Computed values

Compound, Space group, System, lab value, Method, Remark, Result
AuInO2, P63/mmc, -2.4% uniaxial strain along [11-20], -, LDA, doubtful, DOS within ~0.2 eV of E_F 0.067 states/eV per atom
In2GaP3, Cm, -, -, PBE, -, reciprocal of the direction-averaged inverse hole effective mass 0.157 m_e; G_H 35.54 GPa; modulus of elasticity (Hill average) 89.90 GPa; Hill-averaged Poisson ratio 0.265; Vickers hardness predicted by an empirical model 5.367 GPa
Gd2EuO3, Imm2, under uniaxial strain of +4.5% in the [100] direction, -, PBE, -, V/N 20.2 Å3/atom
Ti3Ru2Al3, Pmm2, +0.8% uniaxial strain along [100], -, PBEsol, -, calculated band gap E_g 0.00 eV
CeRhIn5, P4/mmm, "biaxial ε_∥ = -1.2%, (001) plane", "unstrained CeRhIn5 (P4/mmm): ordered moment 0.8 μB (for Ce, approximate value)", PBEsol, -, DOS within ~0.2 eV of E_F 1.010 states/eV per atom; spin polarization around the Fermi energy 45.69 %; max. atomic spin moment m_s 0.631 μB
WSTe, R3m, ordered R3m structure with 40% unlike-atom pairs, -, vdW-DF-C09, -, calculated band gap E_g 0.49 eV
Zn5S3Se2, R3m, -, -, LDA, -, conduction-band effective mass 0.14 m_e
CaCdHg6S8, P-42m, external pressure of 8 GPa, -, HSE06@PBE, -, calculated band gap E_g 1.26 eV
3R-tungsten disulphide, -, -, volume 17.74 Å³/atom (diffraction), MACE-MPA-0+D3(BJ) (machine-learned potential), -, V/N 17.7 Å3/atom
FeCo3PtNi3, P-4m2, -, -, TPSS, doubtful: it includes the strain energy of another functional's geometry, formation enthalpy -0.04 eV/atom
In5GaSe5S, P3m1, -, -, PBE+D3, doubtful: the gap is so narrow that the bands may be inverted, conduction-band effective mass 0.07 m_e
GaAlCO, P3m1, external pressure of 10 GPa, -, RPBE, -, V/N 11.8 Å3/atom
silver(I) sulfide (Ag2S), Pn-3m, -, -, PBE+D3, -, bulk modulus K 52 GPa
BiFeTa2O8, Cm, under uniaxial strain of -1% in the [010] direction, -, PBEsol, -, cell length a 12.77 Å; length of lattice vector b 3.821 Å; cell parameter along the c axis 6.217 Å; crystal density 8.265 g/cm^3; ⟨d_NN⟩ 1.983 Å; minimum first-shell distance around O 1.908 Å
Ba2TiZrO6, P4/mmm, using the Ba2HfZrO6 cell parameters, -, PBEsol, -, ⟨d_NN⟩ 2.214 Å; mean Ti-site bond distance (CN = 6) 2.052 Å
Hf2ZrCP, R3m, -, -, PET-MAD-S 1.6 (machine-learned potential), -, bulk modulus K 131 GPa
Au4OS, P-43m, -, -, PBEsol+D3(BJ), -, lowest zone-center optical phonon frequency (negative if imaginary) 14.24 cm-1
CaPb9Co2, P6/mmm, -, -, PET-OMat-S (machine-learned potential), -, bulk modulus K 41 GPa
TaNb3P4, Pmmm, -, -, PBE, -, formation enthalpy -0.61 eV/atom
Al5P3As2, R3m, -, -, PET-OMat-S (machine-learned potential), -, formation enthalpy -0.56 eV/atom
B1 magnesium sulphide, -, -, highest zone-centre phonon 240 cm⁻¹ (infrared spectroscopy), PBE, without LO-TO splitting, highest-frequency Γ mode without LO–TO splitting 226 cm-1
GeSi5C6, P3m1, -, -, PET-OMat-S (machine-learned potential), -, formation enthalpy -0.15 eV/atom
ilmenite-type manganese metastannate, R-3, external pressure of 12 GPa, MnSnO3 (R-3) at ambient pressure: volume 12.02 Å³/atom (diffraction), SevenNet-0 (machine-learned potential), -, V/N 11.6 Å3/atom
InBNSb, R3m, -, -, r2SCAN, -, DOS within ~0.2 eV of E_F 0.120 states/eV per atom
CaZn3O4, Amm2, -, -, MACE-MPA-0 (machine-learned potential), without LO-TO splitting, highest-frequency Γ mode without LO–TO splitting 544 cm-1
LuKTe2, I4/mcm, -, -, PBEsol, -, formation enthalpy -1.10 eV/atom
K4ZnP2, R-3m, -, "highest zone-centre phonon 415 cm⁻¹ (powder, far-infrared absorption)", PBEsol, without LO-TO splitting, highest-frequency Γ mode without LO–TO splitting 414 cm-1
InCu7O4, P2/m, "+3% biaxial strain in the (100) plane, other dimensions held", -, r2SCAN, -, conduction-band effective mass 0.24 m_e
LiMgSb, P4/nmm, -, -, PET-OMat-S (machine-learned potential), -, lowest zone-center optical phonon frequency (negative if imaginary) 47.70 cm-1
indium(II) sulfide (InS), P-6m2, -, -, PBE+D3(BJ), -, lowest zone-center optical phonon frequency (negative if imaginary) 21.81 cm-1
ZrPt2NiGe4, Pm, -, -, SevenNet-l3i5 (machine-learned potential), -, V/N 16.9 Å3/atom
NiAg2Cu4, I4mm, external pressure of 12 GPa, -, PET-OMat-S (machine-learned potential), -, V/N 12.4 Å3/atom